First-principles data

| formula | symmetry | method | result | experiment |
|---|---|---|---|---|
| Tl3VF6 | R-3m, rhombohedral | r2SCAN+U | J_s 0.12 T | - |
| YZr2Zn6 | P6/mmm, hexagonal | r²SCAN | interband part of Im ε(ω) at a photon energy of 0.5 eV 69; interband part of Im ε(ω) at a photon energy of 0.75 eV 24; interband part of Im ε(ω) at a photon energy of 1 eV 21; interband part of Im ε(ω) at a photon energy of 1.25 eV 23; interband part of Im ε(ω) at a photon energy of 1.5 eV 24; interband part of Im ε(ω) at a photon energy of 2 eV 13 | - |
| Na2RhH2F8 | C2/m | r²SCAN | mean atomic volume 11.2 Å^3/atom | - |
| Tl3BiPo | P21/m, monoclinic | r2SCAN+rVV10 | ε_1 at 633 nm 5.3; imaginary part of the dielectric constant at a wavelength of 633 nm 28 | - |
| Sr3Ce2HfAs6 | C2/m, monoclinic | r2SCAN+rVV10 shifted to the HSE06 gap | static index of refraction (electronic only) 3.73; electronic contribution to the dielectric constant 13.9; index of refraction n for 589 nm light 2.97; Δn (long-wavelength limit) 0.493; double refraction for 589 nm light 0.198; absorption threshold for vertical transitions at α = 1 μm⁻¹ 1.24 eV | - |
| PdAsO4·H2O | C2/c, monoclinic | r²SCAN | m_h* at 8° from [101] 2.3 m0; effective hole mass parallel to b 4.8 m0; m_h* at 12° from [10−1] 16 m0 | - |
| Sr5Rh2Ag2 | Cmce, orthorhombic | r²SCAN | plasma frequency ω_p 1.84 eV; RMS Fermi velocity 2.78 ×10⁵ m/s; product of resistivity and mean free path 42.9 ×10⁻¹⁶ Ω m²; ħω_p,min 1.71 eV; ω_p,max 1.96 eV; best-axis ρλ 38.1 ×10⁻¹⁶ Ω m² | - |
| Ca3Ag4Zn2 | C2/m, monoclinic | r²SCAN | CIELAB lightness 89; CIELAB red-green coordinate a* -2; CIE b* 0.00; CIELAB chroma 2 | - |
| HfZr3As4 | P3m1 | r²SCAN | V_zz(Hf) -8.34 ×10²¹ V/m²; quadrupole asymmetry parameter for hafnium 0.00; magnitude of the Hf quadrupole coupling constant 679 MHz; maximum hafnium nuclear quadrupole resonance (NQR) frequency 146 MHz | - |
| La3Cu6Ga5 | Immm, orthorhombic | r²SCAN | n(La 5d) per atom summed over filled states 2.4; lanthanum 5d band centre (filled states only, Fermi level at zero) -2.58 eV; n(La 4f) per atom summed over filled states 0.2; lanthanum 4f band centre (filled states only, Fermi level at zero) -1.87 eV; n(Cu 3d) per atom summed over filled states 9.7; copper 3d band centre (filled states only, Fermi level at zero) -3.18 eV | - |
| iridium(III) bromide | P-31m, trigonal | r2SCAN+rVV10 | mean atomic volume 26.6 Å^3/atom | IrBr3 (C2/m): volume 25.96 Å³/atom (diffraction) |
| PdGaF5 | Immm, orthorhombic | r²SCAN | total magnetic moment per atom 0.00 μB per atom | - |